Simulation summary

Q: What does B1WC give for MgTiN2 [R-3m]?
A: The atomic volume is 9.6 Å³/atom.

Task: estimate the vdW-DF2 result for BaMgGa3 [I-4m2].
Answer: atomic volume 27.3 Å³/atom

Q: What does optPBE-vdW give for SrCuO2 [Cmcm] (-1% biaxial strain in the (010) plane)?
A: The atomic volume is 14.6 Å³/atom.

Q: What does DFT-PBEsol give for tetragonal RbCs3TeHI [I4mm, No. 107]?
A: The atomic volume is 43.9 Å³/atom.

Q: What does DFT-PBEsol give for tetragonal AlAgSiS4 [I-4, No. 82]?
A: The atomic volume is 20.6 Å³/atom.

Task: estimate the PET-OMat-S (machine-learned potential) result for orthorhombic MoNbZr2N4 [Pmm2, No. 25].
Answer: atomic volume 11.3 Å³/atom

Q: What does vdW-DF give for rhombohedral BiSr2SbO6 [R-3, No. 148]?
A: The atomic volume is 16.1 Å³/atom.

Q: What does DFT (LDA) give for hexagonal ZnAg3 [P6_3/mmc, No. 194]?
A: The atomic volume is 15.4 Å³/atom.

Q: What does optPBE-vdW give for rhombohedral AlInP2 [R3m, No. 160]?
A: The atomic volume is 23.7 Å³/atom.

Task: estimate the PET-OMat-S+D3(BJ) (machine-learned potential) result for monoclinic ZnTe (zinc telluride) [C2/m, No. 12].
Answer: atomic volume 27.0 Å³/atom
In experiments on ZnTe (F-43m), the volume is 28.08 Å³/atom (diffraction).

Task: estimate the LAK result for tetragonal ScCaS2 [P4/mmm, No. 123].
Answer: atomic volume 20.6 Å³/atom

Q: What does rMS-RPBEl give for tetragonal YLa2Mg [P4mm, No. 99]?
A: The atomic volume is 33.0 Å³/atom.